rhombohedral Ca₂SiCO₆ (#155) was studied in PBEsol+D3, where its transverse speed of sound in a polycrystal equals 3.270 km/s and its elastic Debye temperature equals 467.5 K.

Within HSE06@PBE, the trigonal Ga₂AlAs₃ (112̄0) surface (#156) (4.1 Å film) is found to have a calculated smallest direct gap of 2.438 eV.

A (10-10) film of Al5GaN6 (about 9 Å thick ({11-20} on the underlying hexagonal axes), with B for the outermost Al) was studied in PBEsol, where its ionization potential equals 6.25 eV.

A neutral silicon-on-platinum antisite in hexagonal Pt₂Si₃ (#194) (40-atom cell, Pt-rich) was studied in PBE (remark: doubtful), where its defect formation energy equals 2.98 eV.

A neutral tungsten-site vacancy in cubic Laves phase HfW₂ (24-atom cell, W-rich) was studied in PET-OMat-S (machine-learned potential), where its defect formation energy equals 3.42 eV.

In experiments on undoped RuAl2 (Fddd), the band gap is 0.3 eV (polycrystal, 95% dense, Arrhenius fit of resistivity above 500 K). Within r²SCAN, neutral lithium at an interstitial site in TiSi2-type RuAl₂ (24-atom cell) is found to have a calculated widest gap near the Fermi level of 0.368 eV and a calculated gap between filled and empty levels of 0.000 eV.

Within PBEsol+SOC, the NaCl-type AlAs (0 0 1) surface (7.9 Å film) is found to have a work function of 4.86 eV.

Within PBEsol, a (0001) film of FeCo₂ (about 12 Å thick ({111} on the underlying cubic axes), with Pt for the outermost Co) is found to have a net moment of 1.54 μB per atom.

Within r²SCAN, tetragonal ordered Ba₀.₅Sr₀.₅O (#123) is found to have a mean electron mass of 0.50 electron masses.

Within PET-MAD-S 1.6 (machine-learned potential), tetragonal Ti₂VC₂N (#107) is found to have an elastic constant C44 of 136.5 GPa.

Within PBEsol, a neutral tellurium-site vacancy (site 4 of 4) in a sheet of ordered Sn₀.₅Ge₀.₅Bi₂Se₂Te₂ (28-atom cell) is found to have a work function of 5.06 eV.

Within PET-OMAD-S (machine-learned potential), trigonal Cd₃Hg₃Se₅Te (#156) is found to have an energy of formation of -0.36 eV per atom.

Within AM05, orthorhombic Ba₂SrTi₃O₉ (#38) (remark: doubtful: it includes the strain energy of another functional's geometry) is found to have an energy of formation of -3.11 eV per atom.

Within r²SCAN, cubic PtSe₂ (#205) is found to have a density of states within about 0.4 eV of the Fermi level of 0.589 states/eV per atom.

Within PBE, MnRuO3 (R3c) is found to have an energy of formation of -1.19 eV per atom.

Within MACE-MPA-0 (machine-learned potential), the (001) surface of MnSe (Fm-3m) (7.7 Å film) is found to have a surface energy of 0.24 J/m².

Within PBE, a gallium substitutional on aluminum in trigonal ZnAl₂ (#164) (under -3% of biaxial strain in the (0001) plane ({111} on the underlying cubic axes), 25% Ga) is found to have a density of states within about 0.4 eV of the Fermi level of 0.358 states/eV per atom.

Within PBE, Hf2TiCN2 (P3m1) is found to have a density of states within about 0.4 eV of the Fermi level of 0.289 states/eV per atom.

When CeRuPO (P4/nmm) is measured, a = 4.027 Å (tetragonal ZrCuSiAs type, powder XRD). tetragonal CeRuPO (#129) was studied in PBE, where its lattice constant a equals 4.016 Å, its lattice constant c equals 8.024 Å, its density equals 7.396 g/cm³, its mean distance to the nearest neighbour equals 2.336 Å and its shortest distance between two atoms equals 2.327 Å.

A neutral oxygen-site vacancy in orthorhombic Ba₂OI₂ (#72) (30-atom cell) was studied in LDA (remark: doubtful: the moment doesn't fit the electron count, so bands are partly filled on this k-mesh), where its net spin moment of the cell equals 0.957 μB and its largest spin moment on one atom equals 0.023 μB.

A (100) film of AlCu (about 9 Å thick, with Ni for the outermost Al) was studied in r²SCAN, where its density of states within about 0.2 eV of the Fermi level equals 0.485 states/eV per atom.

Within PBE, a nitrogen substitutional on oxygen (next to 2 W) in tetragonal K₂ZrWO₆ (#123) (16.7% N) (remark: doubtful) is found to have a density of states within about 0.4 eV of the Fermi level of 0.375 states/eV per atom.

the rhombohedral Hf₂Zr₂C₃N (112̄0) surface (#166) (8.2 Å film) was studied in LDA, where its density of states within about 0.2 eV of the Fermi level equals 0.282 states/eV per atom.

A sheet of ordered TaSnSe₂.₅S₁.₅ was studied in rSCAN, where its density of states within about 0.4 eV of the Fermi level equals 0.329 states/eV per atom.